Calculated properties

Q: What does MACE-MPA-0 (machine-learned potential) give for Sc₂LuAlO₆ (space group No. 146)?
A: The energy of formation is -3.5 eV/atom.

Q: What does r²SCAN give for Mg₄As₂S (space group No. 187) (P6̄m2 ordering, 50% unlike pairs) (remark: doubtful: it includes the strain energy of another functional's geometry)?
A: The energy of formation is -0.7 eV/atom.

Q: What does PET-MAD-S 1.6 (machine-learned potential) give for Al₃NPAs (space group No. 156)?
A: The energy of formation is -0.6 eV/atom.

Task: estimate the LDA result for LaMnSi₂ (space group No. 63) (-1% biaxial strain parallel to (100)).
Answer: calculated band gap 0.0 eV

Task: estimate the HSE06@PBE result for Zn2SSe (space group P3m1) (+3% uniaxial strain along [11-20], other dimensions held).
Answer: calculated band gap 2.3 eV

Q: What does GGA-PBE give for TaW7 (space group C2/m) (-2.25% biaxial strain in the (001) plane, other dimensions held)?
A: The density of states within about 0.2 eV of the Fermi level is 0.387 states/eV per atom, the energy relative to the unstrained cell is 36.97 meV/atom and the mean in-plane stress, positive in tension is -17.03 GPa.

Q: What does rSCAN give for a freestanding sheet of Sn₃S₂Te₃Se?
A: The calculated band gap is 0.4 eV.

Q: What does LAK give for Cs3TaO8 (space group I-42m) (remark: doubtful: it includes the strain energy of another functional's geometry)?
A: The energy of formation is -1.7 eV/atom.

Q: What does GGA-PBE give for delta′-dititanium nitride (-0.75% biaxial strain parallel to (001))?
A: The strain normal to the (001) plane is 0.445 %.

Task: estimate the r²SCAN result for Ge₂Bi₂SeTe₄ (space group No. 8) (+3% biaxial strain parallel to (001)).
Answer: calculated band gap 0.2 eV

Q: What does GGA-PBEsol give for CoIrSi₂ (space group No. 123)?
A: The density is 10.85 g/cm³, the mean distance to the nearest neighbour is 2.438 Å, the lattice constant a is 2.858 Å, the lattice constant c is 5.760 Å and the mean distance from the Ir site to its 14 nearest neighbours is 2.701 Å.

Q: What does LDA give for SnSiO₄ (space group No. 5) (P = 4 GPa)?
A: The volume is 14 Å³/atom.

Task: estimate the PBE+D3(BJ) result for SnPt₂Te₆ (space group No. 164) (under uniaxial strain of -2.4% in the [0001] direction, other dimensions fixed).
Answer: mean distance to the nearest neighbour 2.794 Å, shortest distance from Te to its first shell of neighbours 2.698 Å and longest distance from Te to its first shell of neighbours 3.284 Å

Task: estimate the MS2 result for YAu₂Tl (space group No. 225).
Answer: density of states within about 0.2 eV of the Fermi level 0.422 states/eV per atom and mean Fermi velocity 8.844 10⁵ m/s

Task: estimate the PBE+D3(BJ) result for CdI2-type hafnium(IV) selenide.
Answer: lowest optical phonon at the zone centre (negative if imaginary) 94.56 cm⁻¹

Task: estimate the PET-OMat-S (machine-learned potential) result for Co₅CuSn₆ (space group No. 164).
Answer: elastic constant C44 66.94 GPa, Poisson's ratio (Hill average) 0.336, longitudinal speed of sound in a polycrystal 4.207 km/s, transverse speed of sound in a polycrystal 2.091 km/s and elastic Debye temperature 268.6 K

Task: estimate the GGA-PBEsol result for LiInO₂ (lithium indate) (space group No. 187) (optimized at 4 GPa from an initial P3m1 cell) (remark: doubtful: it includes the strain energy of another functional's geometry).
Answer: enthalpy relative to the P-6m2 structure 0.010 meV/atom

Q: What does GGA-PBE give for rock-salt GeSe (space group Fm-3m)?
A: The volume is 23 Å³/atom.
In experiments on GeSe (Pnma), the volume is 22.91 Å³/atom (diffraction).

Q: What does GGA-PBEsol give for Ga4O4TeSe (space group Cmmm) (remark: doubtful)?
A: The density of states within about 0.2 eV of the Fermi level is 0.238 states/eV per atom.

Task: estimate the GGA-PBE result for Mg (elemental magnesium) (space group No. 229).
Answer: density of states within about 0.2 eV of the Fermi level 0.429 states/eV per atom and mean Fermi velocity 11.33 10⁵ m/s

Q: What does GGA-PBEsol give for Pt2Ni2SiGe3 (space group Pm) (+2.25% shear strain between [001] and [010])?
A: The mean distance to the nearest neighbour is 2.375 Å, the shortest distance from Ni to its first shell of neighbours is 2.337 Å and the longest distance from Ni to its first shell of neighbours is 3.053 Å.

Q: What does GGA-PBEsol give for VTaNb₂N₄ (space group No. 156) (P3m1 ordering, 14% unlike pairs)?
A: The energy of formation is -1.3 eV/atom.

Q: What does HSEsol give for double perovskite Ba₂ScTaO₆ (space group No. 225) (P4/mmm ordering, 100% unlike pairs)?
A: The calculated band gap is 4.6 eV.
Experimentally, Ba2ScTaO6 (Fm-3m) has a band gap of 4.66 eV (powder, diffuse reflectance).

Task: estimate the PBEsol+D3(BJ) result for GaAl₂N₃ (space group No. 71) (+0.8% [100] uniaxial strain).
Answer: mean electron mass 0.37 m_e